Simulation summary

PaH2Te in Pmmn was studied in HSE06, where its highest Pa on-site moment magnitude within atom-centered spheres equals 0.73 Bohr magnetons.

Within HSE06, YCoAs2 in P4/nmm is found to have a highest Co on-site moment magnitude within atom-centered spheres of 1.65 Bohr magnetons.

UMoO4 in Cmmm was studied in HSE06, where its highest Mo on-site moment magnitude within atom-centered spheres equals 1.71 Bohr magnetons and its highest U on-site moment magnitude within atom-centered spheres equals 0.98 Bohr magnetons.

Ag2PdF8 in C2/m was studied in HSE06, where its highest Ag on-site moment magnitude within atom-centered spheres equals 0.59 Bohr magnetons and its highest F on-site moment magnitude within atom-centered spheres equals 0.14 Bohr magnetons.

GdMo16O44 in P1 was studied in HSE06, where its highest Gd on-site moment magnitude within atom-centered spheres equals 6.89 Bohr magnetons, its highest Mo on-site moment magnitude within atom-centered spheres equals 1.25 Bohr magnetons and its highest O on-site moment magnitude within atom-centered spheres equals 0.14 Bohr magnetons.

Within HSE06, CeSiBO5 in P31 is found to have a highest Ce on-site moment magnitude within atom-centered spheres of 0.95 Bohr magnetons.

Within HSE06, Mg30NiNbO32 in P4/mmm is found to have a highest Ni on-site moment magnitude within atom-centered spheres of 1.71 Bohr magnetons and a highest Nb on-site moment magnitude within atom-centered spheres of 1.44 Bohr magnetons.

Within HSE06, CaYMo2O6 in Pm is found to have a highest Mo on-site moment magnitude within atom-centered spheres of 1.60 Bohr magnetons.

AuSb2O6 in P21/c was studied in HSE06, where its highest Au on-site moment magnitude within atom-centered spheres equals 0.53 Bohr magnetons.

Within HSE06, RbBaPdF6 in Imma is found to have a highest Pd on-site moment magnitude within atom-centered spheres of 0.61 Bohr magnetons.

Within HSE06, Ba3Fe2O7 in I4/mmm is found to have a highest Fe on-site moment magnitude within atom-centered spheres of 3.56 Bohr magnetons.

Within HSE06, RbBaCrF6 in Imma is found to have a highest Cr on-site moment magnitude within atom-centered spheres of 2.41 Bohr magnetons.

Ba2CuUO6 in I4/mmm was studied in HSE06, where its highest Cu on-site moment magnitude within atom-centered spheres equals 0.74 Bohr magnetons.

InTi4Te8 in R3m was studied in HSE06, where its highest Ti on-site moment magnitude within atom-centered spheres equals 0.87 Bohr magnetons.

Within HSE06, Tl-1212 TlBa2YCu2O7 is found to have a highest Cu on-site moment magnitude within atom-centered spheres of 0.66 Bohr magnetons. In experiments on it, the ordered moment is 0.52 μB (powder, for Cu, neutron diffraction).

Within HSE06, Ra2NiWO6 in Fm-3m is found to have a highest Ni on-site moment magnitude within atom-centered spheres of 1.76 Bohr magnetons.

Within HSE06, BiMnPaO6 in P312 is found to have a highest Mn on-site moment magnitude within atom-centered spheres of 2.64 Bohr magnetons.

TcH6F12 in R-3 was studied in HSE06, where its highest Tc on-site moment magnitude within atom-centered spheres equals 0.53 Bohr magnetons.

Cs2NbBr4F2 in C2/m was studied in HSE06, where its highest Nb on-site moment magnitude within atom-centered spheres equals 0.42 Bohr magnetons.

Within HSE06, NH4VP2O7 in P21/c is found to have a highest V on-site moment magnitude within atom-centered spheres of 1.54 Bohr magnetons.

Rb2KPdF6 in I4/m was studied in HSE06, where its highest Pd on-site moment magnitude within atom-centered spheres equals 0.62 Bohr magnetons and its highest F on-site moment magnitude within atom-centered spheres equals 0.12 Bohr magnetons.

Within HSE06, Mn2(TeO3)Br2 in P21/m is found to have a highest Mn on-site moment magnitude within atom-centered spheres of 4.22 Bohr magnetons.

Rb2NaCrF6 in Fm-3m was studied in HSE06, where its highest Cr on-site moment magnitude within atom-centered spheres equals 2.44 Bohr magnetons.

Within HSE06, PdTaF6 in C2/m is found to have a highest Pd on-site moment magnitude within atom-centered spheres of 0.83 Bohr magnetons.